DFT results

At the r2SCAN+U level, the barium nickel palladium oxide Ba2NiPdO5 in P2_1/c, monoclinic shows a total magnetic moment per atom of 0.00 μ_B/atom. At the r2SCAN+rVV10 level, BiCu3O4 in P21/m shows a mean atomic volume of 12.3 Å³ per atom. At the GW (G0W0 from r2SCAN) level, LiMg2Si4N7 in P2_1, monoclinic shows a calculated band gap of 6.63 eV. At the r2SCAN level, tetragonal Mn2B in I4/mcm shows an incompressibility of 218 GPa. According to the RPA on formation and cohesion (on r2SCAN's orbitals), Ti5CN4 in I4/m, tetragonal (remark: from hcp Ti) has a formation energy E_f at the RPA level of -1.62 eV per atom. According to r2SCAN, ordered Ta0.5Nb0.5N in P-6m2, hexagonal has an incompressibility of 347 GPa. According to r2SCAN, the vanadium nickel carbide VNiC in P-1, triclinic has a density of 6.92 g/cm3, an energy above the convex hull of competing phases of 92 meV atom⁻¹, an E_coh per atom of 5.96 eV per atom and a DOS at the Fermi level of 0.69 per eV per atom. At the r2SCAN level, a (10-12) slab of yttrium scandium bismuth telluride YSc2Bi2Te in P6_3/mmc, hexagonal shows a specific surface energy of 0.76 J/m². At the r2SCAN+rVV10 level, the Pd-Hg compound Pd3Hg4 in P4/mmm, tetragonal shows an incompressibility of 115 GPa. According to r2SCAN+rVV10, Cr2Se2IBr in P3m1, trigonal (remark: the magnetic order is undecided) has a largest atomic magnetic moment of 3.01 Bohr magnetons, a magnetic polarization J of 0.48 T and an energy of the lowest non-ferromagnetic order relative to the ferromagnetic state of 0.0 meV per magnetic atom. At the r2SCAN level, Mg4Ni2GeO8 in I4/mmm, tetragonal shows a modulus of elasticity in shear of 109.5 GPa and a Young's modulus of 269 GPa. At the r2SCAN+U level, MnFeIn2O6 in P31m shows a density of 6.19 g/cm3 and an energy above the convex hull of competing phases of 11 meV atom⁻¹. At the r2SCAN level, the tantalum nickel boride TaNiB in Pmmn, orthorhombic shows a modulus of elasticity in shear of 162 GPa and a Young's modulus of 409 GPa. At the r2SCAN+rVV10 level, Y2CoSe2F4 in R3m shows a formation energy from the elements of -3.07 eV per atom. According to r2SCAN+rVV10, GeTeSe4 in P2_1/m, monoclinic has a mean atomic volume of 27.6 Å³ per atom. According to r2SCAN+rVV10, the lanthanum nickel antimonide La4NiSb5 in P6_3/mmc, hexagonal (remark: the magnetic order is undecided) has a largest atomic magnetic moment of 0.35 Bohr magnetons, a magnetic polarization J of 0.03 T, a Fermi-level spin polarization magnitude of 7 % and an energy of the lowest non-ferromagnetic order relative to the ferromagnetic state of 0.0 meV per magnetic atom. According to r2SCAN+rVV10, the copper hafnium tantalum telluride CuHfTaTe5 in P2_1/m, monoclinic has a formation energy from the elements of -0.55 eV per atom. At the r2SCAN+rVV10 level, SiO in Pnma, orthorhombic shows a mean atomic volume of 15.6 Å³ per atom. According to r2SCAN+rVV10, the lanthanum lutetium telluride LaLuTe3 in P2_1/m, monoclinic has a mean atomic volume of 33.3 Å³ per atom. According to r2SCAN+rVV10, Co3TiS5 in C2/m has a total magnetic moment per atom of 0.07 μ_B/atom. At the r2SCAN+rVV10 level, Li5AsO in C2/m, monoclinic shows a mean atomic volume of 12.2 Å³ per atom. According to r2SCAN+rVV10, HgSb2S(11-20) in R3m, rhombohedral has a specific surface energy of 0.40 J/m². At the HSE06 level, Cr2O3 in R-3c shows a mean atomic volume of 9.6 Å³ per atom. Experiment gives Cr2O3 (R-3c) a volume of 9.64 Å³/atom (298 K, diffraction). At the HSE06 level, K6Ag6BrF23 in Cm, monoclinic shows a calculated band gap of 2.21 eV.